Calculated properties

Pt9AlSn2 (space group No. 123), neutral Pt vacancy (V(Pt)) (site 3 of 4), vs. pure elements, 24 atoms/cell / PET-MAD-S 1.6 (machine-learned potential) / ΔE_f 1.0 eV
Hf5AgSn3 (space group No. 193), Zr replacing Hf (Zr(Hf)) (7-fold site), on 1 of 20 sublattice sites / DFT-r2SCAN / unit cell dimension a 8.637 Å / c-axis lattice parameter 5.863 Å / average of the 7 shortest interatomic distances from the doping site 2.956 Å / atomic volume change ΔΩ/Ω_0 0.185 %
Pd12AuBi3 (space group No. 123), Cu replacing Pd (Cu(Pd)) (site 2 of 5), on 1 of 24 sublattice sites / DFT-PBEsol / density of electronic states g(E) within roughly 0.4 eV on either side of the Fermi level 0.546 states/eV per atom
Mg2BiAsO6 (space group No. 63) / DFT (LDA) / calculated largest energy gap near the Fermi level 3.264 eV / calculated energy separation between the highest filled and lowest empty states 3.264 eV
tetragonal Pb3O4, P replacing O (P(O)) (site 2 of 2), on 1 of 16 sublattice sites / DFT-HSE06 / calculated largest energy gap near the Fermi level 1.163 eV / calculated energy separation between the highest filled and lowest empty states 1.163 eV / total spin magnetic moment of the cell 1 Bohr magnetons / max. atomic spin moment m_s 0.348 Bohr magnetons [lab value: undoped Pb3O4 (P42/mbc): band gap 2.1 eV (powder, optical)]
Nb5SnGe2 (space group No. 69), neutral Sn self-interstitial (Sn(i)), vs. pure elements, 32 atoms/cell / r²SCAN+D3(BJ)-ATM / ΔE_f 5.3 eV
Cd2STe (space group Pmc21), (010) surface, 7.5 Å film / DFT-r2SCAN / E_surf 0.3 J m⁻²
KRuO3 (space group No. 14) / PBEsol+DMFT / largest long-lived d-shell local moment in the paramagnetic state 0.669 Bohr magnetons / maximum instantaneous local moment of a d shell 1.568 Bohr magnetons
Mg2CdZnSe4 (space group P3m1), (11-20) surface, 8.3 Å film / r²SCAN+D3(BJ)-ATM / IP 6.2 eV
SrAgTeF (space group No. 129), (100)-oriented surface, slab thickness = 8.6 Å / DFT-PBEsol / IP 3.3 eV
UPd2Ge2 (space group I4/mmm), (100) surface, 4.1 Å film / DFT-r2SCAN (remark: not the ground state) / density of electronic states g(E) within roughly 0.2 eV on either side of the Fermi level 0.793 states/eV per atom / DOS spin polarization near E_F 13.95 % / max. atomic spin moment m_s 2.731 Bohr magnetons
GeO (space group No. 29), H replacing O (H(O)), on 1 of 16 sublattice sites / LC-ωPBE / calculated energy separation between the highest filled and lowest empty states 5.610 eV / total spin magnetic moment of the cell 1 Bohr magnetons / max. atomic spin moment m_s 0.138 Bohr magnetons